Q: What does r2SCAN+U give for WFeLaCaO$_6$ (space group P1)?
A: The largest site-resolved magnetic moment is 3.42 μ_B, the μ$_{0M}$ is 0.00 T and the ferromagnetic stabilization energy relative to the lowest competing magnetic order is -30 meV per magnetic atom.

Task: estimate the HSE06 hybrid DFT result for Nb$_{12}$O$_{29}$ (space group C2/m) (remark: the magnetic order is undecided).
Answer: largest site-resolved magnetic moment 0.15 μ_B and μ$_{0M}$ 0.03 T

Q: What does r2SCAN meta-GGA give for Co$_{15}$Mn$_2$La$_2$ (space group R$\bar{3}$m)?
A: The largest site-resolved magnetic moment is 3.53 μ_B, the μ$_{0M}$ is 1.44 T, the abs(P(E$_F$)) is 43 % and the ferromagnetic stabilization energy relative to the lowest competing magnetic order is 90 meV per magnetic atom.

Q: What does r2SCAN+U give for HfMnSr$_2$O$_6$ (space group I4/m)?
A: The largest site-resolved magnetic moment is 2.57 μ_B, the μ$_{0M}$ is 0.00 T and the ferromagnetic stabilization energy relative to the lowest competing magnetic order is -13 meV per magnetic atom.

Q: What does r2SCAN+U give for Na3CrF6 (space group P21/c) (remark: the magnetic order is undecided)?
A: The largest site-resolved magnetic moment is 2.41 μ_B, the μ$_{0M}$ is 0.29 T and the ferromagnetic stabilization energy relative to the lowest competing magnetic order is 0.0 meV per magnetic atom.

Task: estimate the r2SCAN meta-GGA result for antiperovskite InCo$_3$N.
Answer: largest site-resolved magnetic moment 1.09 μ_B, μ$_{0M}$ 0.69 T, abs(P(E$_F$)) 51 % and ferromagnetic stabilization energy relative to the lowest competing magnetic order 82 meV per magnetic atom

Task: estimate the r2SCAN meta-GGA result for tetragonal Ruddlesden–Popper Ni$_3$La$_4$O$_{10}$ (remark: the magnetic order is undecided).
Answer: largest site-resolved magnetic moment 1.27 μ_B, μ$_{0M}$ 0.05 T, abs(P(E$_F$)) 24 % and ferromagnetic stabilization energy relative to the lowest competing magnetic order -6 meV per magnetic atom

Q: What does r2SCAN meta-GGA give for Ir$_8$Fe (space group I4/mmm)?
A: The largest site-resolved magnetic moment is 3.07 μ_B, the μ$_{0M}$ is 0.17 T, the abs(P(E$_F$)) is 17 % and the ferromagnetic stabilization energy relative to the lowest competing magnetic order is 103 meV per magnetic atom.

Q: What does r2SCAN meta-GGA give for SnCdGd (space group P6$_3$/mmc)?
A: The largest site-resolved magnetic moment is 7.18 μ_B, the μ$_{0M}$ is 0.00 T, the abs(P(E$_F$)) is 0.00 % and the ferromagnetic stabilization energy relative to the lowest competing magnetic order is -13 meV per magnetic atom.

Task: estimate the r2SCAN+U result for orthorhombic LaFeO3 (space group Pnma).
Answer: largest site-resolved magnetic moment 3.93 μ_B, μ$_{0M}$ 0.00 T and ferromagnetic stabilization energy relative to the lowest competing magnetic order -239 meV per magnetic atom
When it is measured, the ordered moment is 4 μB (for Fe, 290 K, neutron powder diffraction) and the saturation magnetisation is 0.008294 T (weak ferromagnetism of canted antiferromagnet).

Task: estimate the r2SCAN meta-GGA result for Co$_2$Mg (space group Fd$\bar{3}$m).
Answer: largest site-resolved magnetic moment 1.85 μ_B, μ$_{0M}$ 0.94 T, abs(P(E$_F$)) 58 % and ferromagnetic stabilization energy relative to the lowest competing magnetic order 121 meV per magnetic atom

Q: What does r2SCAN meta-GGA give for Gd$_4$O$_4$Se$_3$ (space group Cm)?
A: The largest site-resolved magnetic moment is 6.86 μ_B, the μ$_{0M}$ is 0.00 T and the ferromagnetic stabilization energy relative to the lowest competing magnetic order is -6 meV per magnetic atom.

Task: estimate the r2SCAN+U result for Cr$_2$YAsO$_8$ (space group Cm).
Answer: largest site-resolved magnetic moment 0.76 μ_B, μ$_{0M}$ 0.00 T and ferromagnetic stabilization energy relative to the lowest competing magnetic order -1 meV per magnetic atom

Q: What does r2SCAN+U give for Ba3Mo2O7 (space group I4/mmm) (remark: the magnetic order is undecided)?
A: The largest site-resolved magnetic moment is 1.06 μ_B and the μ$_{0M}$ is 0.00 T.

Task: estimate the r2SCAN+U result for LiV4OF11 (space group P1).
Answer: largest site-resolved magnetic moment 1.54 μ_B, μ$_{0M}$ 0.46 T and ferromagnetic stabilization energy relative to the lowest competing magnetic order 3 meV per magnetic atom

Q: What does r2SCAN+U give for TiV3O8 (space group P1)?
A: The largest site-resolved magnetic moment is 0.81 μ_B, the μ$_{0M}$ is 0.25 T and the ferromagnetic stabilization energy relative to the lowest competing magnetic order is 1 meV per magnetic atom.